DFT results

compound, space group, system, experiment, theory, remark, result
CdSiCTe, P3m1, -, -, GGA-PBEsol, -, volumetric mass density 5.332 g/cm^3; average nearest-neighbor distance 2.113 Å; lattice parameter a 3.858 Å; lattice parameter c 6.767 Å; average nearest-neighbor distance at the 3-coordinate Te site 2.680 Å
cubic perovskite lead zirconate, -, -, "PbZrO3 (Pbam): volume = 14.25 Å³/atom (300 K, diffraction)", PBE+U, -, average volume per atom 14.7 Å³ per atom
CaZn2P2, P-3m1, -, -, LDA, -, theoretical lowest direct bandgap 0.987 eV
AlB2P2Sb, P3m1, -, -, GGA-PBE, -, average volume per atom 17.0 Å³ per atom
NaAsSeTe, P3m1, -, -, GGA-PBEsol, -, volumetric mass density 3.828 g/cm^3; average nearest-neighbor distance 2.651 Å; lattice parameter a 4.614 Å; lattice parameter c 7.164 Å; average nearest-neighbor distance at the 4-coordinate As site 2.657 Å
In2AsSb, P3m1, -, -, GGA-PBEsol, -, average volume per atom 31.4 Å³ per atom
ideal β-cristobalite germanium dioxide, -, -, -, GGA-PBEsol, doubtful, harmonic average of the effective mass of holes over crystal directions 1.915 mₑ
HfNbIr2O8, C2/m, "+2% uniaxial strain along [001], other dimensions held", -, SevenNet-0 (machine-learned potential), -, E_strain 3.279 meV atom⁻¹; uniaxial tensile stress (negative in compression) 4.371 GPa
germanium telluride, F-43m, -, -, PBE0, doubtful: it includes the strain energy of another functional's geometry, relative energy (rocksalt phase = 0) 276.9 meV atom⁻¹
tetragonal PbTiO3, P4mm, -, -, GGA-PBEsol, -, theoretical lowest direct bandgap 2.355 eV
KScO2, R-3m, -, -, GGA-PBE, -, theoretical band-gap energy 3.68 eV
ScAlN2, I41/amd, -, -, MACE-MPA-0+D3(BJ) (machine-learned potential), -, average volume per atom 9.8 Å³ per atom
CoNi3Ge2Si2, Pm, -, -, GGA-PBEsol, -, lattice parameter a 5.291 Å; lattice parameter b 3.259 Å; lattice parameter c 5.721 Å; volumetric mass density 7.345 g/cm^3; average nearest-neighbor distance 2.288 Å; lattice parameter β (conventional cell) 90.06 deg
Mo2Co3Ni3, P4mm, -, -, SCAN, -, DOS near E_F (about ±0.2 eV) 1.119 states/eV per atom
GaB3SbN3, R3m, -, -, GGA-PBEsol, -, volumetric mass density 3.740 g/cm^3; average nearest-neighbor distance 1.598 Å; lattice parameter a 5.935 Å; lattice parameter c 11.61 Å; average nearest-neighbor distance at the 4-coordinate N site 1.853 Å
TiTaNbC3, P3m1, -, -, revTPSS, -, theoretical band-gap energy 0.00 eV
half-Heusler titanium cobalt antimonide, -, -1% biaxial strain in the (111) plane, -, GGA-PBEsol, -, lowest zone-centre optic mode frequency (negative when imaginary) 241.4 cm^-1; average high-frequency dielectric constant 19.70; directionally averaged long-wavelength refractive index 4.439
Al2SeS, P-3m1, -, -, r²SCAN+D3(BJ), doubtful: it includes the strain energy of another functional's geometry, formation energy from the elements -0.93 eV atom⁻¹
Re2SSe2Te, P3m1, -, -, PBE+D3(BJ), -, volumetric mass density 9.620 g/cm^3; average nearest-neighbor distance 2.507 Å; lattice parameter a 3.288 Å; lattice parameter c 12.72 Å; average nearest-neighbor distance at the 6-coordinate Re site 2.544 Å
copper gallium sulfide, P63/mmc, -, CuGaS2 (I-42d): electron mass = 0.13 m_e (phase-shift-difference), LDA, -, m_e* 0.29 mₑ
matlockite-type SrFCl, P4/nmm, +2.4% biaxial strain in the (001) plane, -, GW (G0W0 from PBE), -, theoretical lowest direct bandgap 8.772 eV
LiCa2ReO6, Fm-3m, -, -, HSE06@PBE, -, theoretical lowest direct bandgap 3.371 eV
TaSnSe4, -, sheet, -, LDA, -, workfunction 5.50 eV
KH3F4, R-3c, +1.5% uniaxial strain along [1-100], -, HSE06@PBE, -, theoretical band-gap energy 9.57 eV